Measurements on SnTe (Fm-3m) find a bulk modulus of 37.8 GPa (isotropic average of measured elastic constants). With r2SCAN+rVV10, we obtain for SnTe (space group Pnma) a bulk modulus of 25 GPa. Calculations on CaFe2O4-type CaGa2O4 with r2SCAN yield a rigidity modulus of 103 GPa and a Young's modulus (Y) of 260.9 GPa. With HSE06, we obtain for Na4Ti5O12 (space group P-3) a calculated E_g (direct) of 4.25 eV. Calculations on tetragonal Ga2 Te5 (space group I4/m) with HSE06, on r2SCAN+rVV10's cells yield a ΔE_g (HSE06) at 1% in-plane tensile strain of 64.4 meV.